Simulation summary

Crystal & Space group & System & Method & Volume [Å³ per atom] & experiment \\
\hline
CdHgMg2Se4 & Pmm2 & - & GGA-PBE & 28.5 & - \\
MnFePd₃Ni₃ & P4̄m2, No. 115 & uniaxially strained by +0.5% along [110] & GGA-PBE & 13.2 & - \\
BaLaGaO₄ & I4mm, No. 107 & uniaxially strained by -1.5% along [001] & GGA-PBE & 14.6 & unstrained BaLaGaO4 (P212121): volume = 15.42 Å³/atom (diffraction) \\
RbVRe₂O₈ & P3̄m1, No. 164 & - & PBE+U & 19.2 & - \\
Ba2CuWO6 & I4/mmm & - & GGA-PBEsol & 13.2 & Ba2CuWO6 (I4/m): volume = 13.37 Å³/atom (diffraction) \\
cesium hexafluorozirconate (Cs₂ZrF₆) & P3̄m1, No. 164 & - & DFT-LDA & 17.7 & volume = 19.81 Å³/atom (diffraction) \\
Sr₂TiPbO₆ & P4/mmm, No. 123 & - & revPBE & 14.4 & - \\
Co₃NiSi₈ & Cmmm, No. 65 & - & GGA-PBEsol & 12.6 & - \\
MgZnSi₂O₆ & R3, No. 146 & - & MACE-MPA-0 (machine-learned potential) & 9.2 & - \\
Ga₂AlAs₃ & Imm2, No. 44 & +4.5% isotropic strain within the (001) plane & AM05 & 23.9 & - \\
ScGaP2 & P3m1 & - & PW91 & 23.7 & - \\
BaAg₂Se₂ & I4/mmm, No. 139 & -2% isotropic strain within the (001) plane & SevenNet-0 (machine-learned potential) & 24.9 & - \\
Cu₂BiSb & P6̄m2, No. 187 & -2% isotropic strain within the (0001) plane & BLYP & 22.4 & - \\
B20 RhSn & - & uniaxially strained by +1% along [110] & DFT-LDA & 16.6 & unstrained RhSn (P213): volume = 16.92 Å³/atom (diffraction) \\
TiVP₂ & Imm2, No. 44 & +0.8% isotropic strain within the (010) plane & GGA-PBE & 14.6 & - \\
Ag₂InSn & P4/mmm, No. 123 & - & PET-OMat-S (machine-learned potential) & 21.7 & - \\
HfTi₂VO₈ & P4̄m2, No. 115 & +3.6% isotropic strain within the (001) plane & PET-OMat-S (machine-learned potential) & 12.6 & - \\
RbAgO & I4/mmm, No. 139 & initial space group I4̄m2 & GGA-PBEsol & 23.9 & volume = 23.74 Å³/atom (diffraction) \\
AgCuSn & I4/mmm, No. 139 & uniaxially strained by +1% along [110] & GGA-PBE & 19.1 & - \\
carbon (C) & R3̄m, No. 166 & - & rVV10 & 9.1 & C (Fd-3m): volume = 5.67 Å³/atom (323 K, diffraction) \\
Si₂GeSn & P3m1, No. 156 & uniaxially strained by +1.5% along [112̄0] & DFT-LDA & 23.7 & - \\
Cu₂NI & I4̄m2, No. 119 & at 8 gigapascals & PET-OMAD-S (machine-learned potential) & 17.8 & - \\
In₄AlBN₆ & P3m1, No. 156 & - & GGA-PBEsol & 13.1 & - \\
LiMoP2O8 & P3 & - & GGA-PBE & 15.8 & - \\